{"compound": "D022 TaAl3", "space_group": "I4/mmm", "method": "GGA-PBE", "near-Fermi-level density of states (DOS, window half-width ≈ 0.2 eV) [states/eV per atom]": 0.166, "Fermi-surface average of v_F [10⁵ m/s]": 3.449, "ħω_p (directional average) [eV]": 1.978, "in-plane Drude plasma frequency [eV]": 1.918, "intraband plasma energy for polarisation parallel to the c axis [eV]": 2.092, "orientation-averaged ρλ product [10⁻¹⁶ Ω m²]": 47.78}
{"compound": "SrCaO2", "space_group": "P-6m2", "system": "+2% uniaxial strain along [1-100]", "method": "GGA-PBEsol", "mean atomic volume [Å3/atom]": 15.2}
{"compound": "TiSi2GeO8", "space_group": "P-1", "system": "at 12 GPa", "method": "r²SCAN", "a-axis length [angstrom]": 4.293, "unit cell dimension b [angstrom]": 5.068, "c-axis lattice parameter [angstrom]": 5.078, "crystallographic density D_x [g cm⁻³]": 4.982, "average distance from each atom to its closest neighbor [angstrom]": 1.776, "d_min(Si–first shell) [angstrom]": 1.734}
{"compound": "Ba4PbSn5O15", "space_group": "P4/mmm", "system": "+2.25% shear strain between [100] and [001]", "method": "GGA-PBE", "electron effective mass [m0]": 0.17}
{"compound": "Sr2GaTaO6 (strontium gallium tantalate)", "space_group": "#225", "system": "+2% isotropic strain within the (110) plane", "method": "GGA-PBE", "E(ε) − E(0) [meV per atom]": 9.693, "mean in-plane stress σ_∥ (positive = tensile) [GPa]": 5.916}
{"compound": "β-HGaO2", "space_group": "Pmn21", "system": "at 10 GPa", "method": "GGA-PBE", "theoretical E_g [eV]": 3.58, "experiment": "HGaO2 (α, Pnma): optical gap 5.27 eV (direct allowed transition, sol-gel dip-coated film on quartz, UV-VIS absorption)"}
{"compound": "W3MoSi8", "space_group": "P2/m", "method": "PET-MAD-S 1.6 (machine-learned potential)", "mean atomic volume [Å3/atom]": 13.3}
{"compound": "CuMnS2", "space_group": "#166", "system": "using the CuMnSe2 cell parameters", "method": "GGA-PBE", "average distance from each atom to its closest neighbor [angstrom]": 2.613, "mean distance d_avg of the 6 nearest atoms from the S site [angstrom]": 2.626}
{"compound": "CuFeSeTe", "space_group": "Pmm2", "system": "-1.6% biaxial strain in the (001) plane", "method": "rev-vdW-DF2", "longest Se bond length in the first coordination shell [angstrom]": 2.418, "(001) out-of-plane strain [%]": 1.478}
{"compound": "WMoN2", "space_group": "#25", "system": "+3% isotropic strain within the (001) plane", "method": "PET-OMAD-S (machine-learned potential)", "mean atomic volume [Å3/atom]": 10.4}
{"compound": "MAB phase Mo2AlB2", "space_group": "#65", "method": "GGA-PBEsol", "E_f [eV per atom]": -0.50}
{"compound": "HfPtS4", "space_group": "#10", "system": "-2.4% isotropic strain within the (100) plane", "method": "optB88-vdW", "theoretical smallest direct gap [eV]": 0.876}
{"compound": "W2MoSi6", "space_group": "C222", "method": "GGA-PBEsol", "a-axis length [angstrom]": 4.573, "unit cell dimension b [angstrom]": 7.930, "c-axis lattice parameter [angstrom]": 6.590, "crystallographic density D_x [g cm⁻³]": 8.784, "average distance from each atom to its closest neighbor [angstrom]": 2.555, "d_min(Si–first shell) [angstrom]": 2.548}
{"compound": "W2MoN3", "space_group": "P3m1", "system": "+2% biaxial strain in the (0001) plane", "method": "GGA-PBE", "remark": "doubtful", "E(ε) − E(0) [meV per atom]": 11.14}
{"compound": "Sr2FeTaO6", "space_group": "#123", "method": "GGA-PBE", "near-Fermi-level density of states (DOS, window half-width ≈ 0.2 eV) [states/eV per atom]": 0.246, "near-E_F spin polarization [%]": -44.93, "maximum local spin moment [μ_B]": 3.497}
{"compound": "BaB2ZrO6", "space_group": "#148", "system": "-1% isotropic strain within the (0001) plane", "method": "GGA-PBEsol", "(0001) out-of-plane strain [%]": 1.687}
{"compound": "RuCu2Al6", "space_group": "#139", "system": "(001) plane strained biaxially by +3%, remaining dimensions unchanged", "method": "GGA-PBEsol", "average distance from each atom to its closest neighbor [angstrom]": 2.534, "d_min(Ru–first shell) [angstrom]": 2.543, "longest Ru bond length in the first coordination shell [angstrom]": 2.543}
{"compound": "Mo2SSe2Te", "space_group": "#156", "system": "under 2 GPa", "method": "PBE+D3(BJ)", "theoretical E_g [eV]": 0.34}
{"compound": "Pr2MgSnO6", "space_group": "#123", "system": "under 5 GPa", "method": "GGA-PBEsol", "a-axis length [angstrom]": 3.910, "c-axis lattice parameter [angstrom]": 7.866, "crystallographic density D_x [g cm⁻³]": 7.191, "average distance from each atom to its closest neighbor [angstrom]": 2.076, "d_min(Pr–first shell) [angstrom]": 2.583, "longest Pr bond length in the first coordination shell [angstrom]": 2.977}
{"compound": "Cd2SeTe", "space_group": "#166", "system": "shear strain of +4.5% between the [1-100] and [0001] directions", "method": "PET-MAD-S 1.6 (machine-learned potential)", "E(ε) − E(0) [meV per atom]": 4.905, "shear stress τ [GPa]": 1.371}
{"compound": "Mo4S5SeTe2", "space_group": "Cm", "system": "-1.5% biaxial strain in the (100) plane", "method": "rev-vdW-DF2", "mean atomic volume [Å3/atom]": 19.8}
{"compound": "Ti2CoNiGe2", "space_group": "#31", "system": "+1.2% isotropic strain within the (001) plane", "method": "GGA-PBE", "theoretical E_g [eV]": 0.00}
{"compound": "PbSi2N4", "space_group": "#9", "method": "GGA-PBE", "E_f [eV per atom]": -0.07}
{"compound": "SrPbP", "space_group": "#187", "method": "PET-OMat-S (machine-learned potential)", "remark": "without LO-TO splitting", "top zone-centre optical mode [cm⁻¹]": 171}
{"compound": "rutile vanadium dioxide", "system": "ε = -3.6% along [001], all other strain components zero", "method": "GGA-PBEsol", "near-Fermi-level density of states (DOS, window half-width ≈ 0.2 eV) [states/eV per atom]": 0.550, "near-E_F spin polarization [%]": 60.86, "maximum local spin moment [μ_B]": 0.800, "E(ε) − E(0) [meV per atom]": 18.12, "σ_uniaxial (tensile > 0) [GPa]": -16.16}
{"compound": "La2TiRuO6", "space_group": "#123", "method": "WC", "mean atomic volume [Å3/atom]": 12.1}
{"compound": "WTeO3Se3", "space_group": "#35", "method": "DFT-LDA", "near-Fermi-level density of states (DOS, window half-width ≈ 0.2 eV) [states/eV per atom]": 0.601}
{"compound": "InAlN2", "space_group": "#156", "system": "+2% isotropic strain within the (0001) plane", "method": "GGA-PBE", "E(ε) − E(0) [meV per atom]": 9.483, "mean in-plane stress σ_∥ (positive = tensile) [GPa]": 5.611}
{"compound": "Li6CoSb2", "space_group": "#189", "method": "PET-OMat-S (machine-learned potential)", "incompressibility [GPa]": 32}
{"compound": "PbZrO3 (PZO)", "space_group": "#38", "method": "r²SCAN", "remark": "doubtful: it includes the strain energy of another functional's geometry", "E_f [eV per atom]": -2.72}
{"compound": "ZrTe2I2", "system": "sheet", "method": "r²SCAN", "electron affinity χ [eV]": 4.30}
{"compound": "Cs2PtC2", "space_group": "#164", "system": "-0.75% isotropic strain within the (10-10) plane", "method": "r²SCAN", "mean atomic volume [Å3/atom]": 29.1, "experiment": "unstrained Cs2PtC2 (P-3m1): volume 28.71 Å³/atom (diffraction)"}